Simulation summary

Compound & Symmetry & Case & Theory & Calculated bandgap energy [eV] & experiment \\
\hline
cubic BaTiO$_{3}$ & #221 & - & HSE06 & 3.03 & band gap = 3.41 eV (thermal gap from high-temperature equilibrium conductivity (above 600 C), conductivity minimum vs PO2) \\
yttrium scandium indium nitride YScIn$_{2}$N$_{4}$ & #166 & - & PBEsol0 & 3.61 & - \\
cesium silver bismuth bromide Cs$_{2}$AgBiBr$_{6}$ & #123 & P4/mmm configuration, 33% heteroatomic pairs & PW91 & 0.00 & Cs2AgBiBr6 (Fm-3m): band gap = 1.79 eV (single crystal, 300 K, diffuse reflectance) \\
wurtzite AlN & P63mc & -1.5% biaxial strain in the (0001) plane & HSE06@PBE & 5.72 & unstrained AlN (wurtzite, P63mc): band gap = 6.0 eV (300 K) \\
sodium magnesium lead oxide Na$_{2}$MgPbO$_{4}$ & #119 & pressure: 3 GPa & HSE03 & 2.23 & - \\
CoNi3 & Cmmm & +2% biaxial strain in the (001) plane, other dimensions held & vdW-DF-cx & 0.00 & - \\
Ti3HfSi4 & Pmmm & - & TPSS & 0.00 & - \\
SbTe$_{4}$ & #124 & in the NbTe$_{4}$ lattice & HSE06 & 0.00 & - \\
calcium zirconium palladium phosphide CaZrPd$_{4}$P$_{4}$ & #12 & -0.5% equibiaxial strain in (100) & PW91 & 0.00 & - \\
scandium indium aluminum oxide ScInAl$_{2}$O$_{6}$ & #146 & - & PBE & 3.54 & - \\
cubic CaVO$_{3}$ & #221 & pressure: 9 GPa & PBE+U & 0.00 & - \\
Y$_{2}$GeSiO$_{7}$ & #8 & - & GW (G₀W₀@PBE) & 6.64 & - \\
HfGeSi$_{2}$O$_{8}$ & #119 & -1% equibiaxial strain in (001) & PBE0 & 4.12 & - \\
theta-Al$_{2}$O$_{3}$ & - & -1.5% equibiaxial strain in (001) & HSE06@PBE & 6.67 & unstrained Al2O3 (θ, C2/m): band gap = 7.4 eV \\
HfSSe & #156 & - & GW (G₀W₀@PBE) & 1.25 & - \\
LiSbTe$_{2}$ & #166 & -3% equibiaxial strain in (0001) & PBE & 0.63 & - \\
lead titanium tin oxide Pb$_{2}$TiSnO$_{6}$ & #87 & - & PBEsol & 2.28 & - \\
Cu-Al compound CuAl$_{3}$ & #12 & - & optB88-vdW & 0.00 & - \\
anatase TiO$_{2}$ & - & +3% equibiaxial strain in (100) & GW (G₀W₀@PBEsol) & 3.76 & unstrained TiO2 (anatase, I41/amd): band gap = 3.2 eV \\
gold lead oxide AuPbO$_{2}$ & #194 & +1.6% [0001] uniaxial strain & PBEsol+SOC & 0.00 & - \\
calcium zinc nitride Ca$_{2}$ZnN$_{2}$ & #139 & - & PBEsol+D3(BJ) & 0.52 & band gap = 1.6 eV (crystalline Ca2ZnN2, powder) \\
wurtzite CdSe & - & - & HSE06@PBE & 1.46 & band gap = 1.73 eV (wurtzite, at Γ) \\
zirconium bromide ZrBr$_{4}$ & #13 & -3% equibiaxial strain in (001) & HSE06@PBE & 4.12 & - \\
CoAl7 & Pmmm & +1% biaxial strain in the (001) plane & PBEsol & 0.00 & - \\
montroydite (HgO) & - & applied [001]–[100] shear of +0.75% & r²SCAN+D3(BJ) & 1.37 & unstrained HgO (Pnma): band gap = 2.19 eV (photoconductivity) \\
cadmium zinc tin antimonide CdZnSn$_{2}$Sb$_{4}$ & #39 & - & HSE06 & 0.00 & - \\
RuPbGeTaO$_{6}$ & #216 & - & WC & 0.00 & - \\
GeSi3O8 & C2 & +4.5% biaxial strain in the (001) plane & HSE06@PBE & 6.25 & - \\
titanium molybdenum selenide TiMo$_{3}$Se$_{8}$ & #44 & - & HSE06 & 0.00 & - \\
scandium gallium indium nitride ScGa$_{2}$In$_{3}$N$_{6}$ & #12 & - & PBEsol & 1.08 & - \\
Ga$_{6}$PN$_{5}$ & #157 & (0001) plane strained biaxially by +1.5%, remaining dimensions unchanged & r2SCAN & 1.63 & - \\
MnIrB$_{2}$P$_{2}$ & #1 & pressure: 2 GPa & PBE & 0.00 & - \\